Computed values

| Compound | Space group | Case | Functional | Remark | Result | lab value |
|---|---|---|---|---|---|---|
| lanthanum yttrium oxide | P3m1 | (10$\bar{1}$0) biaxial strain, ε = +4.5% | LDA | doubtful | hole conductivity effective mass (directional harmonic mean) 1.639 mₑ | - |
| Bi$_2$Pb$_2$Se$_5$ | P$\bar{3}$m1 | (0001) biaxial strain, ε = +1% | GFN1-xTB (tight binding) | - | average volume per atom 26.1 Å³/atom | - |
| orthorhombic tridymite (silica) | C222$_1$ | uniaxial strain ε = +4.5% along [010] | revPBE+D3(BJ) | - | average volume per atom 13.4 Å³/atom | unstrained SiO2 (C2221): volume = 15.08 Å³/atom (diffraction) |
| CdAg$_2$SiSe$_4$ | I$\bar{4}$ | - | MACE-MPA-0 (machine-learned potential) | - | C44 14.63 GPa | - |
| RuAl2 | Pmmn | - | PBEsol | - | theoretical energy gap 0.00 eV | RuAl2 (Fddd): band gap = 0.3 eV (polycrystal, 95% dense, Arrhenius fit of resistivity above 500 K) |
| cesium hexachlororhenate | Fm$\bar{3}$m | - | RPBE | - | magnetic moment 0.33 μB per atom | - |
| boron nitride | P$\bar{6}$m2 | (0001) biaxial strain, ε = +3% | HSE06 | - | theoretical energy gap 5.51 eV | unstrained BN (P-6m2): optical gap = 6.04 eV (deep-UV cryogenic micro-photoluminescence of the exciton) |
| NiPtCo$_2$Si$_4$ | Pm | - | PBE | - | lattice parameter a 5.215 Å; unit-cell edge length b 3.356 Å; lattice constant c 5.842 Å; ρ 7.861 g/cm³; average nearest-neighbor distance 2.302 Å; cell angle beta (conventional cell) 90.57 deg | - |
| Ag5Cu2In5 | P3m1 | - | LDA | doubtful: it includes the strain energy of another functional's geometry | enthalpy of formation 0.13 eV per atom | - |
| W7Nb | P-4m2 | - | PBEsol | - | lattice parameter a 5.058 Å; lattice constant c 5.038 Å; ρ 17.78 g/cm³; average nearest-neighbor distance 2.595 Å; minimum distance from W to its nearest neighbors 2.519 Å; longest W–neighbour distance in the first coordination sphere 3.106 Å | - |
| Zn$_2$CdS$_2$Te | Imm2 | - | PBEsol+D3 | - | hole conductivity effective mass (directional harmonic mean) 0.517 mₑ | - |
| Cr$_4$MgO$_8$ | F$\bar{4}$3m | (001)-plane biaxial strain: +1%, cell clamped out of plane | PBE | - | average nearest-neighbor distance 1.957 Å; minimum distance from O to its nearest neighbors 1.932 Å; longest O–neighbour distance in the first coordination sphere 2.018 Å | - |